First-principles data

PBEsol gives Ag5Ge2 [R-3m] (+0.5% biaxial strain in the (10-10) plane) an a-axis lattice constant of 4.444 Å, a unit cell dimension c of 21.81 Å, a volumetric mass density of 9.089 g/cc, a nearest-neighbor distance averaged over all atoms of 2.662 Å, a minimum distance from Ag to its nearest neighbors of 2.628 Å and a d_max from Ag to its first coordination shell of 3.452 Å.
r²SCAN predicts that titanium tungsten silicide (TiWSi₄) [Amm2] has an a-axis lattice constant of 3.849 Å, a lattice parameter b of 3.372 Å, a unit cell dimension c of 12.88 Å, a volumetric mass density of 6.833 g/cc, a nearest-neighbor distance averaged over all atoms of 2.546 Å and a minimum distance from W to its nearest neighbors of 2.581 Å.
PBE predicts that Na3BrI2 [P-3m1] has an a-axis lattice constant of 4.495 Å, a unit cell dimension c of 11.01 Å, a volumetric mass density of 3.471 g/cc, a nearest-neighbor distance averaged over all atoms of 3.155 Å, a minimum distance from I to its nearest neighbors of 3.228 Å and a d_max from I to its first coordination shell of 3.229 Å.
rev-vdW-DF2 predicts that WTaSe₃Te [P3m1] (ε_biax = +2.4% in the (0001) plane) has an a-axis lattice constant of 3.516 Å, a unit cell dimension c of 13.05 Å, a volumetric mass density of 8.669 g/cc, a nearest-neighbor distance averaged over all atoms of 2.627 Å, a minimum distance from Se to its nearest neighbors of 2.576 Å and a d_max from Se to its first coordination shell of 2.621 Å.
As measured, unstrained WO3 (P21/c) has a density of 7.16 g/cm³. As measured, unstrained WO3 (P4/ncc) has a = 5.288, c = 7.863 Å (diffraction). PBEsol gives tetragonal WO₃ [P4/ncc] ([110] axis strained uniaxially by +3%) an a-axis lattice constant of 5.388 Å, a unit cell dimension c of 7.772 Å, a volumetric mass density of 6.827 g/cc, a nearest-neighbor distance averaged over all atoms of 1.848 Å, a minimum distance from O to its nearest neighbors of 1.781 Å and a d_max from O to its first coordination shell of 1.930 Å.
PBE predicts that intermetallic MnFe₂Ni₃ [Pmma] ([001] axis strained uniaxially by +0.75%) has an a-axis lattice constant of 5.041 Å, a lattice parameter b of 2.516 Å, a unit cell dimension c of 10.80 Å, a volumetric mass density of 8.309 g/cc, a nearest-neighbor distance averaged over all atoms of 2.512 Å and a minimum distance from Mn to its nearest neighbors of 2.516 Å.
PBE predicts that gallium aluminum nitride (GaAl₂N₃) [P3m1] has an a-axis lattice constant of 3.158 Å, a unit cell dimension c of 15.29 Å, a volumetric mass density of 4.167 g/cc, a nearest-neighbor distance averaged over all atoms of 1.918 Å, a minimum distance from N to its nearest neighbors of 1.910 Å and a d_max from N to its first coordination shell of 1.989 Å.
rev-vdW-DF2 predicts that Sn₃GeO₄ [Cm] ([001] axis strained uniaxially by -1%) has an a-axis lattice constant of 5.380 Å, a lattice parameter b of 5.374 Å, a unit cell dimension c of 9.366 Å, a volumetric mass density of 6.044 g/cc, a nearest-neighbor distance averaged over all atoms of 2.146 Å and a minimum distance from O to its nearest neighbors of 2.006 Å.
PBEsol predicts that Na₃SbO₃ [I4̄3m] has an a-axis lattice constant of 9.485 Å, a volumetric mass density of 3.717 g/cc and a nearest-neighbor distance averaged over all atoms of 2.151 Å.
In experiments on BPO4 (high-pressure trigonal, quartz form, P3121), the density is 3.05 g/cm³ (experimental density). In experiments on unstrained BPO4 (quartz type, P3121), a = 4.47, c = 9.926 Å (single crystal, rotating crystal and Weissenberg). PBEsol predicts that quartz-type BPO₄ [P3₁21] (ε_biax = +1% in the (0001) plane) has an a-axis lattice constant of 4.538 Å, a unit cell dimension c of 9.934 Å, a volumetric mass density of 2.974 g/cc, a nearest-neighbor distance averaged over all atoms of 1.478 Å, a minimum distance from B to its nearest neighbors of 1.466 Å and a d_max from B to its first coordination shell of 1.468 Å.
PBE predicts that TaVO5 [Pmm2] has an a-axis lattice constant of 3.743 Å, a lattice parameter b of 12.49 Å, a unit cell dimension c of 3.982 Å, a volumetric mass density of 5.562 g/cc and a nearest-neighbor distance averaged over all atoms of 1.805 Å.
PBE+D3(BJ) gives HfZrSnS6 [P3m1] (-2% biaxial strain in the (0001) plane) an a-axis lattice constant of 3.559 Å, a unit cell dimension c of 17.45 Å, a volumetric mass density of 5.041 g/cc, a nearest-neighbor distance averaged over all atoms of 2.541 Å, a minimum distance from Zr to its nearest neighbors of 2.541 Å and a d_max from Zr to its first coordination shell of 2.542 Å.